DFT results

Crystal; Space group; Functional; Volume [Å³ per atom]; measured
AgNaO₂; No. 14; r²SCAN; 12.9; -
Co2Pd8Si; P4/mmm; r²SCAN; 14.6; -
Fe₂CuO₄; No. 91; r²SCAN; 10.4; -
Nb₂BaO₆; No. 14; PBE; 14.3; volume = 13.86 Å³/atom (diffraction)